Computed values

formula	symmetry	case	observed	functional	remark	result
cubic Fe4C	#221	spins alternating (111) planes	-	DFT-LDA	doubtful	mean atomic volume 9.6 Å^3/atom
rhombohedral GeSi3O8	#160	-	-	DFT (PBEsol)	-	theoretical bandgap energy 4.76 eV
rhombohedral Bi2RuFeO6	#146	+1.5% uniaxial strain along [0001]	-	DFT (PBE)	-	average lateral strain -0.346 %
graphite (carbon)	#194	+0.5% biaxial strain in the (0001) plane	unstrained C (P63/mmc): volume = 8.82 Å³/atom (diffraction)	DFT-LDA	-	mean atomic volume 8.7 Å^3/atom